DFT results

Ca3VN3 [Cmcm] was studied in HSE06 + SOC, where its undoped conductivity over relaxation time (a, 900 K) equals 2.9e-05 ×10¹⁸ per Ω m s, its undoped conductivity over relaxation time (b, 900 K) equals 4.1e-05 ×10¹⁸ per Ω m s and its undoped conductivity over relaxation time (c, 900 K) equals 0.00084 ×10¹⁸ per Ω m s.
WSe2 [P6_3mc] was studied in r²SCAN and r²SCAN+rVV10, where its refractive indices for light polarised (across c) equals 3.791 and its refractive indices for light polarised (along c) equals 2.469. As measured, WSe2 (P63/mmc) has a refractive index of 3.99 (at 1550 nm, in the basal plane, spectroscopic ellipsometry) and a refractive index of 4.5 (at 589 nm, only one index listed).